DFT results

Cu3CSe in Amm2, -1.6% [010] uniaxial strain
functional: GGA-PBE
unit-cell parameter a: 3.996 angstrom
b-axis length: 6.036 angstrom
length of lattice vector c: 5.396 angstrom
volumetric mass density: 7.185 g/cm3
nearest-neighbor distance averaged over all atoms: 2.118 angstrom
shortest Cu–neighbor distance in the first coordination shell: 2.018 angstrom

Ge3Si3N8 in P-6, at a pressure of 15 GPa
functional: GGA-PBE
unit-cell parameter a: 7.698 angstrom
length of lattice vector c: 2.956 angstrom
volumetric mass density: 4.534 g/cm3
nearest-neighbor distance averaged over all atoms: 1.741 angstrom
shortest Si–neighbor distance in the first coordination shell: 1.709 angstrom
distance from silicon to the furthest atom in its first coordination sphere: 1.729 angstrom

alpha-diplatinum silicide
functional: GGA-PBEsol
unit-cell parameter a: 3.930 angstrom
length of lattice vector c: 5.943 angstrom
volumetric mass density: 15.13 g/cm3
nearest-neighbor distance averaged over all atoms: 2.464 angstrom
measured: a = 3.93, c = 5.92 Å (ZrH2 type), density = 16.268 g/cm³ (X-ray)

Ba4Ti3O10 in Cmce
functional: r²SCAN
unit-cell parameter a: 5.675 angstrom
b-axis length: 5.680 angstrom
length of lattice vector c: 29.30 angstrom
volumetric mass density: 5.999 g/cm3
nearest-neighbor distance averaged over all atoms: 2.145 angstrom
shortest Ba–neighbor distance in the first coordination shell: 2.738 angstrom

Mg3Sb2 in P-3m1, -1% biaxial strain in the (11-20) plane
functional: r²SCAN
unit-cell parameter a: 4.542 angstrom
length of lattice vector c: 7.171 angstrom
volumetric mass density: 4.065 g/cm3
nearest-neighbor distance averaged over all atoms: 2.864 angstrom
shortest Sb–neighbor distance in the first coordination shell: 2.812 angstrom
distance from antimony to the furthest atom in its first coordination sphere: 3.112 angstrom
measured: unstrained Mg3Sb2 (α, P-3m1): density = 4.088 g/cm³; unstrained Mg3Sb2 (α, hP5, P-3m1): a = 4.58 Å

VFeC in P3m1, at a pressure of 8 GPa
functional: GGA-PBEsol
unit-cell parameter a: 2.833 angstrom
length of lattice vector c: 4.100 angstrom
volumetric mass density: 6.923 g/cm3
nearest-neighbor distance averaged over all atoms: 1.913 angstrom
shortest V–neighbor distance in the first coordination shell: 1.984 angstrom
distance from vanadium to the furthest atom in its first coordination sphere: 1.984 angstrom

SnGe in R-3m
functional: GGA-PBEsol
unit-cell parameter a: 4.323 angstrom
length of lattice vector c: 21.18 angstrom
volumetric mass density: 5.561 g/cm3
nearest-neighbor distance averaged over all atoms: 2.554 angstrom
shortest Ge–neighbor distance in the first coordination shell: 2.459 angstrom
distance from germanium to the furthest atom in its first coordination sphere: 2.648 angstrom

FeCo4Ni in P3m1, biaxially strained by +1% in the (0001) plane
functional: GGA-PBEsol
unit-cell parameter a: 2.490 angstrom
length of lattice vector c: 12.00 angstrom
volumetric mass density: 9.032 g/cm3
nearest-neighbor distance averaged over all atoms: 2.443 angstrom
shortest Co–neighbor distance in the first coordination shell: 2.428 angstrom
distance from cobalt to the furthest atom in its first coordination sphere: 2.516 angstrom

HfZr2O6 in I4/mmm, at 3 GPa
functional: GGA-PBE
unit-cell parameter a: 3.597 angstrom
length of lattice vector c: 15.26 angstrom
volumetric mass density: 7.688 g/cm3
nearest-neighbor distance averaged over all atoms: 2.200 angstrom
shortest O–neighbor distance in the first coordination shell: 2.196 angstrom
distance from oxygen to the furthest atom in its first coordination sphere: 2.207 angstrom

NbSiC2 in P63mc
functional: GGA-PBEsol
unit-cell parameter a: 3.202 angstrom
length of lattice vector c: 10.97 angstrom
volumetric mass density: 4.944 g/cm3
nearest-neighbor distance averaged over all atoms: 1.954 angstrom

MgZnHf2O6 in R3
functional: r²SCAN
unit-cell parameter a: 5.304 angstrom
length of lattice vector c: 14.06 angstrom
volumetric mass density: 7.892 g/cm3
nearest-neighbor distance averaged over all atoms: 2.028 angstrom
shortest Zn–neighbor distance in the first coordination shell: 2.055 angstrom
distance from zinc to the furthest atom in its first coordination sphere: 2.292 angstrom

ScInGa2O6 in R3, -1.5% biaxial strain in the (0001) plane
functional: GGA-PBE
unit-cell parameter a: 5.174 angstrom
length of lattice vector c: 14.40 angstrom
volumetric mass density: 5.898 g/cm3
nearest-neighbor distance averaged over all atoms: 1.986 angstrom
shortest Sc–neighbor distance in the first coordination shell: 2.050 angstrom
distance from scandium to the furthest atom in its first coordination sphere: 2.218 angstrom

CuSnO2 in P4mm, biaxially strained by +0.5% in the (001) plane
functional: rev-vdW-DF2
unit-cell parameter a: 3.847 angstrom
length of lattice vector c: 4.324 angstrom
volumetric mass density: 5.561 g/cm3
nearest-neighbor distance averaged over all atoms: 2.032 angstrom
shortest Cu–neighbor distance in the first coordination shell: 1.954 angstrom
distance from copper to the furthest atom in its first coordination sphere: 1.954 angstrom

altaite (lead(II) telluride), at a pressure of 0.5 GPa
functional: GGA-PBEsol
unit-cell parameter a: 6.419 angstrom
volumetric mass density: 8.408 g/cm3
nearest-neighbor distance averaged over all atoms: 3.210 angstrom
shortest Pb–neighbor distance in the first coordination shell: 3.210 angstrom
distance from lead to the furthest atom in its first coordination sphere: 3.210 angstrom
(V − V0)/V0: -1.100 %
measured: PbTe (Fm-3m) at ambient pressure: density = 8.16 g/cm³ (300 K); PbTe (cubic, Fm-3m) at ambient pressure: a = 6.46 Å (298 K)

alarsite (aluminium arsenate), biaxially strained by +3% in the (0001) plane
functional: GGA-PBEsol
unit-cell parameter a: 5.201 angstrom
length of lattice vector c: 11.19 angstrom
volumetric mass density: 3.151 g/cm3
nearest-neighbor distance averaged over all atoms: 1.707 angstrom
shortest Al–neighbor distance in the first coordination shell: 1.759 angstrom
distance from aluminum to the furthest atom in its first coordination sphere: 1.761 angstrom
measured: unstrained AlAsO4 (P3121): a = 5.027, c = 11.213 Å (293 K, diffraction); unstrained AlAsO4 (trigonal, P3121): density = 3.36 g/cm³ (293 K, X-ray density)

W3MoTeSe7 in Pm, biaxially strained by -1.5% in the (001) plane
functional: PBE+D3(BJ)
unit-cell parameter a: 5.890 angstrom
b-axis length: 3.249 angstrom
length of lattice vector c: 12.95 angstrom
volumetric mass density: 8.903 g/cm3
nearest-neighbor distance averaged over all atoms: 2.551 angstrom
shortest Se–neighbor distance in the first coordination shell: 2.501 angstrom